compound; symmetry; case; theory; remark; result; measured
NbIrSi; Pnma; -; DFT-r2SCAN; -; "a-axis length 6.437 Å; unit-cell parameter b 3.788 Å; c lattice constant 7.282 Å; mass density 11.72 g cm⁻³; average nearest-neighbour interatomic distance 2.493 Å"; a = 6.413, b = 3.795, c = 7.277 Å (diffraction, on the paper's own axes)
Y5AsSe4; Immm; -; DFT-HSE06; -; calculated band gap 0.0 eV; -
In3GaTeS3; Pm; -0.5% biaxial strain in the (001) plane; DFT-PBEsol; -; V/N 24 Å³ per atom; -
La3LuNi4Sn2; Amm2; -; DFT-HSE06; doubtful: it includes the strain energy of another functional's geometry; E_form -0.6 eV/atom; -